Computed values

HSE06 predicts that CsAcF₄ (P4/mmm) (+3% uniaxial strain along [001]) has a computed smallest direct gap of 8.083 eV. HSE12+SOC gives Ca6PtAg (Amm2) (+1.5% uniaxial strain along [010]) a volume of 33.5 Å³ per atom. r2SCAN gives CaMg2Ga2 (I4/mmm) a density of 3.363 g/cm³, a mean distance to the nearest neighbour of 2.756 Å, a lattice constant a of 4.366 Å, a lattice constant c of 11.82 Å and a mean distance from the Ga site to its first shell of neighbours of 2.442 Å. r²SCANh+SOC gives In3Ga5P2As6 (R3m) (at 2 GPa) a computed band gap of 0.84 eV. PET-MAD-S 1.6 (machine-learned potential) predicts that ordered GeS₁.₇₅Te₀.₂₅ (R3m) has a bulk modulus of 55 GPa. r2SCAN gives CrNi₅ (Cmmm) (remark: without LO-TO splitting) a highest zone-center phonon of 293 cm⁻¹. PBEsol gives ordered Ta₀.₇₅Nb₀.₂₅N (Pmm2) a bulk modulus of 357 GPa. PET-OMat-S+D3(BJ) (machine-learned potential) gives MgMoN₂ (P6₃/mmc) (-0.8% uniaxial strain along [11-20]) a volume of 9.5 Å³ per atom. Experimentally, unstrained MgMoN2 (P63/mmc) has a volume of 9.68 Å³/atom (298 K, diffraction). PBEsol predicts that TiReSSe3 (P3m1) has a density of states within about 0.2 eV of the Fermi level of 0.682 states/eV per atom, a spin polarisation near the Fermi level of 49.99 % and a largest spin moment on one atom of 0.658 μB. SCAN+rVV10 predicts that half-Heusler lithium zinc arsenide has a volume of 16.9 Å³ per atom. LDA gives Ta2AuAl (I4/mmm) a lowest optical phonon at the zone centre (negative if imaginary) of 103.4 cm⁻¹. PET-OMat-S (machine-learned potential) predicts that Ba₂ZnGe (R3m) has a volume of 39.0 Å³ per atom. PET-OMAD-S (machine-learned potential) gives RuAl2 (I4/mmm) (+2.25% uniaxial strain along [001], other dimensions held) (remark: without LO-TO splitting) a highest zone-center phonon of 408 cm⁻¹. HSE06 gives famatinite In₀.₂₅Ga₀.₇₅As a lattice constant a of 5.791 Å, a lattice constant c of 11.56 Å, a density of 5.341 g/cm³, a mean distance to the nearest neighbour of 2.483 Å and a mean distance from Ga to its 4 nearest neighbours of 2.471 Å. HSE06 predicts that CuInC4N4 (P-43m) has a computed band gap of 4.67 eV. r²SCAN+D3(BJ) gives TaWS₃Te (P3m1) (+3% uniaxial strain along [1-100]) a mean transverse strain of -0.522 %. r2SCAN gives Cd₃Se₂Te (P3m1) (remark: without LO-TO splitting) a highest zone-center phonon of 189 cm⁻¹. PET-OMat-S (machine-learned potential) predicts that TiVGe (P4/nmm) has an elastic constant C11 of 166.0 GPa, an elastic constant C12 of 172.3 GPa, an elastic constant C13 of 92.31 GPa, an elastic constant C33 of 290.4 GPa and an elastic constant C44 of 76.61 GPa. HSE06 predicts that CsCuSe (Cmcm) (+2.4% uniaxial strain along [100], other dimensions held) has a lowest optical phonon at the zone centre (negative if imaginary) of 22.52 cm⁻¹. HISS+SOC predicts that tungsten trioxide (Pbcm) (-1.5% uniaxial strain along [100]) has a computed smallest direct gap of 3.264 eV. Experimentally, unstrained WO3 (P21/c) has a smallest direct gap of 3.5 eV (direct optical gap, photoelectrochemical). SOGGA11-X gives Al4PAs3 (Pmm2) (-1.5% uniaxial strain along [001]) a computed smallest direct gap of 3.760 eV. DD-r²SCANH gives GaScO3 (R3c) a computed smallest direct gap of 6.802 eV. PBEsol gives AgNiGaAl (P4mm) a resistivity times mean free path, ρλ (mean over directions) of 10.69 10⁻¹⁶ Ω m², a resistivity times mean free path, ρλ (in the basal plane) of 10.42 10⁻¹⁶ Ω m², a resistivity times mean free path, ρλ (along c) of 11.28 10⁻¹⁶ Ω m², a Poisson's ratio (Hill average) of 0.384, a longitudinal speed of sound in a polycrystal of 4.613 km/s and a transverse speed of sound in a polycrystal of 2.002 km/s. HSE06 gives MgB₂SiO₆ (R3̄) a computed band gap of 7.77 eV. PBEsol predicts that NbVRh₄Sn₂ (Cmmm) (remark: not the ground state) has a formation energy of -0.46 eV per atom. PET-MAD-S 1.6 (machine-learned potential) gives V₃RuN (Pm3̄m) a volume of 11.8 Å³ per atom. PBEsol gives Na₂CuAsSe₄ (I4̄2m) (on the lattice of Na2CuAsS4) a computed band gap of 0.15 eV. r2SCAN predicts that Li₂SnGeS₄ (Cm) has a formation energy of -0.90 eV per atom. r2SCAN predicts that Pb₃SnSTe₃ (R3m) has a volume of 32.2 Å³ per atom. optB88-vdW gives PdAg (P6̄m2) a computed band gap of 0.00 eV. PBEsol predicts that CaAg₂SiSTe₃ (Cm) has a bulk modulus of 37 GPa. SevenNet-0 (machine-learned potential) gives HfPdGe2 (P4/mmm) a volume of 16.9 Å³ per atom.